tetragonal Sc2Zr2CoNiZn2 (space group I4mm) by r²SCAN => calculated band gap 0.00 eV
monoclinic Cd3ZnSe3Te (space group Pm) by evGW0@r2SCAN => calculated band gap 1.75 eV
monoclinic PtPbS2Se (space group C2/m) by r2SCAN+rVV10 => calculated band gap 0.30 eV
orthorhombic Pt2InZn (space group Pmmm) by HSEsol+SOC => calculated band gap 0.00 eV
YNi2Si2 (space group I4/mmm), -2% biaxial strain in the (110) plane by LDA => calculated band gap 0.00 eV
Ge5Pb3C6 (space group Cm) by optB88-vdW => calculated band gap 0.00 eV
tetragonal V2Tl (space group I4/mmm), lattice parameters set to Nb2Tl values by LDA => calculated band gap 0.00 eV
tetragonal LuInV2O8 (space group I-4m2) by HSE => calculated band gap 4.28 eV
tetragonal NbMnRu2 (space group P4/mmm) by GGA-PBEsol => calculated band gap 0.00 eV
tetragonal lithium peroxide (space group P42/mnm), external pressure of 20 GPa by HSE => calculated band gap 5.81 eV [measured: LiO (P63/mmc) at ambient pressure: optical gap 3.0 eV (powder, 295 K, UV/Vis diffuse reflectance)]
θ-alumina, +2% isotropic strain within the (001) plane by r2SCAN+D4 => calculated band gap 5.28 eV [measured: unstrained Al2O3 (θ, C2/m): band gap 7.4 eV]
monoclinic CdPSeS2 (space group C2/m) by HSE06+D3 => calculated band gap 2.62 eV